DFT (PBEsol) gives the IrRu (11$\bar{2}$0) surface (space group P$\bar{6}$m2) (6.8 Å film) a surface energy of 3.71 J/m². DFT (PBE) gives the PtCoSi$_2$ (010) surface (space group Pmc2$_1$) (11.8 Å film) a work function of 4.55 eV. WC gives α-germanium a Poisson's ratio (Hill average) of 0.222, a longitudinal speed of sound in a polycrystal of 4.987 km/s, a transverse speed of sound in a polycrystal of 2.983 km/s and an elastic Debye temperature of 345.5 K. Measurements on Ge (Fd-3m) find a Poisson's ratio of 0.278 (cubic), a longitudinal speed of sound of 5.41 km/s, a transverse speed of sound of 3.26 km/s and a Debye temperature of 370 K (diamond structure, approximate value). CHGNet 0.3.0+D3(BJ) (machine-learned potential) gives a sheet of MnBi2Te4 (space group R-3m) (1 layer) a cleavage energy of 0.34 J/m². r2SCAN meta-GGA predicts that Sc$_3$In$_4$GaBAl$_3$N$_{12}$ (space group P3) has an electron effective mass of 0.22 electron masses. PBE+D3(BJ) predicts that Hf3Se5S (space group P31m) has a theoretical band gap of 0.36 eV. r2SCAN meta-GGA gives the RhLaSi$_3$ (100) surface (space group I4mm) (12.7 Å film) a density of states within about 0.2 eV of the Fermi level of 0.347 states/eV per atom. PET-OMAD-S (machine-learned potential) predicts that gallium monophosphide (space group R$\bar{3}$m) has a volume of 20.1 Å³ per atom. As measured, GaP (F-43m) has a volume of 20.24 Å³/atom (diffraction). optB88-vdW gives zinc-blende Sn$_{0.5}$Ge$_{0.5}$ a density of states within about 0.4 eV of the Fermi level of 0.076 states/eV per atom. rVV10 predicts that 2H-niobium(IV) sulfide has a formation energy of -1.16 eV per atom. As measured, NbS2 (phase not stated) has a formation enthalpy of -356 kJ/mol (298.15 K). PET-OMAD-S+D3(BJ) (machine-learned potential) predicts that the neutral point defect V$_{\mathrm{Se}}$ (site 4 of 7) in ordered GaSe$_{0.875}$S$_{0.125}$ (space group P3m1) (48-atom cell, from the pure elements) has a formation energy of 2.66 eV. DFT (PBEsol) gives the neutral point defect V$_{\mathrm{O}}$ (next to 3 Al and 1 Mg) in magnesium aluminium oxide (space group Imma) (28-atom cell, from the pure elements) a formation energy of 6.82 eV. PBE+D3(BJ) predicts that an ultrathin sheet of ZnSnSe$_2$ (space group R3m) (1 layer) has a formation energy of -0.32 eV per atom. DFT-LDA gives Sn$_4$S$_6$TeSe (space group R3m) a shear modulus (Hill average) of 25.70 GPa, a Young's modulus (Hill average) of 64.42 GPa, a highest zone-centre vibration of the computed cell of 302.8 cm⁻¹ and an energy of mixing from Sn2S3Se and Sn2S3Te in the R-3m structure of 3.882 meV/atom. HSE06@PBE gives a (100)-oriented surface of stishovite (silicon(IV) oxide) (space group P4$_2$/mnm) (10.6 Å film) an ionization energy of 9.98 eV. When SiO2 (amorphous) is measured, the ionisation energy is 9.4 eV. PBE+D3(BJ) gives the point defect Cl$_{\mathrm{Te}}$ (2-fold site) in Hg$_2$CdTe$_3$ (space group C2) (8.33% Cl) a theoretical widest gap near the Fermi level of 0.425 eV and a theoretical gap between filled and empty levels of 0.000 eV. DFT-LDA predicts that the point defect Pd$_{\mathrm{Cu}}$ (site 1 of 3) in Cu$_5$Co (space group P$\bar{3}$m1) (5% Pd) has a density of states within about 0.4 eV of the Fermi level of 0.580 states/eV per atom, a spin polarisation near the Fermi level of -37.77 %, a net spin moment of the cell of 5.575 μB and a largest spin moment on one atom of 1.357 μB. DFT-LDA gives Fe substituting for Ga (site 1 of 4) in InGa4AlP6 (space group P3m1) (1 in 12) (remark: doubtful: the moment doesn't fit the electron count, so bands are partly filled on this k-mesh) a net spin moment of the cell of 4 μB and a largest spin moment on one atom of 2.860 μB. DFT (PBEsol) gives ordered InAs$_{0.5}$P$_{0.5}$ (space group P3m1) a volume of 26.6 Å³ per atom. DFT-LDA gives a neutral N interstitial in GeSiN2O (space group Cc) (30-atom cell) a net spin moment of the cell of 1 μB and a largest spin moment on one atom of 0.425 μB. r2SCAN meta-GGA predicts that the Cu$_2$Co (100) surface (space group C2/m) (18.4 Å film) has a density of states within about 0.2 eV of the Fermi level of 0.601 states/eV per atom, a spin polarisation near the Fermi level of -49.44 % and a largest spin moment on one atom of 1.941 μB. DFT (PBEsol) predicts that SnZr$_2$GeO$_8$ (space group P2/m) has a mean distance from Sn to its 6 nearest neighbours of 2.073 Å and a mean distance from Zr to its 6 nearest neighbours of 2.085 Å. MACE-MPA-0 (machine-learned potential) predicts that TaZrCN (space group P3m1) has an elastic constant C44 of 123.1 GPa, a Poisson's ratio (Hill average) of 0.271, a longitudinal speed of sound in a polycrystal of 6.778 km/s, a transverse speed of sound in a polycrystal of 3.799 km/s and an elastic Debye temperature of 554.1 K. HSEsol gives SnTiSi$_2$O$_8$ (space group P3m1) a theoretical band gap of 5.16 eV.